| Compound | Space group | observed | Method | Remark | Computed bandgap energy [eV] |
|---|---|---|---|---|---|
| tetragonal InHg2AgTe4 | I-42m | - | HSEsol | - | 0.4 |
| tetragonal Al4Gd3Eu | I4/mmm | - | DFT-PBE | - | 0.0 |
| hexagonal Mo7Rb3S14F3 | P-6 | - | r²SCAN+rVV10 | - | 1.6 |
| tetragonal VCu2TlS4 | I-4 | - | DFT-r2SCAN | - | 1.2 |
| hexagonal W3V2C5 | P-6m2 | - | DFT-r2SCAN | - | 0.0 |
| orthorhombic AlEuH5 | Immm | - | DFT-r2SCAN | - | 0.4 |
| tetragonal AuNaSe2 | P4/mbm | - | HSEsol | - | 1.2 |
| orthorhombic BiCa2SrN | Pmma | - | DFT-r2SCAN | - | 0.6 |
| triclinic NO2 | P-1 | - | r²SCAN+D4 | - | 2.9 |
| orthorhombic ZnLi2B2O5 | C222_1 | - | DFT-HSE06 | - | 6.0 |
| cubic FeAgBa2O6 | Fm-3m | - | r²SCAN+U | - | 0.0 |
| cubic Au2TmEr | Fm-3m | - | DFT-PBE | 4f levels left out | 0.0 |
| CsCdBr3 | P63/mmc | optical gap = 4.1 eV (experimental value quoted from earlier work) | DFT-r2SCAN | - | 3.6 |
| open-framework Si (Si24) | Cmcm | band gap = 1.3 eV (orthorhombic o-Si24 (CAS zeolite type), quasidirect, approximate) | r²SCAN+rVV10 | - | 0.7 |
| tetragonal ZnHgMg2Po4 | I-4 | - | DFT-HSE06 | - | 0.7 |
| YZn3N3 | P63/m | - | DFT-HSE06 | - | 1.5 |
| monoclinic Th2TeSe5 | Pm | - | DFT-HSE06 | - | 1.5 |
| trigonal CuLu2LiTe4 | P3m1 | - | DFT-HSE06 | - | 1.6 |
| rhombohedral TaTlF6 | R-3m | - | DFT-HSE06 | - | 6.2 |
| tetragonal AuNiMn2Sb2 | P-4m2 | - | DFT-r2SCAN | - | 0.0 |
| CuSe2Cl | P21/c | band gap = 1.45 eV | r²SCAN+D4 | - | 0.8 |
| cubic MoSI | F-43m | - | rev-vdW-DF2 | - | 0.9 |
| rhombohedral SmRbO2 | R-3m | - | DFT-HSE06 | 4f levels left out | 4.9 |
| cubic Ni2Sc3Si | Fd-3m | - | DFT-r2SCAN | - | 0.0 |
| orthorhombic SnSr2S4 | Ama2 | - | HSEsol | - | 3.6 |
| tetragonal MgBi2O6 | P4_2/mnm | band gap = 1.66 eV (trirutile, powder, UV-Vis diffuse reflectance) | DFT-HSE06 | - | 1.0 |
| orthorhombic Al3Li3Se4S2 | Fdd2 | - | r²SCANh | - | 4.2 |
| double perovskite CaBa2TeO6 | - | - | DD-r²SCANH with spin-orbit coupling | - | 7.1 |
| trigonal Fe2YCs3O6 | P-3m1 | - | r²SCAN+U | - | 1.2 |
| orthorhombic AlGaTe2 | Pna2_1 | - | DFT-HSE06 | - | 1.5 |
| rhombohedral Nb2KRbO6 | R3m | - | r²SCANh | - | 3.7 |
| monoclinic W2GdLiO8 | P2/c | - | DFT-HSE06 | - | 5.2 |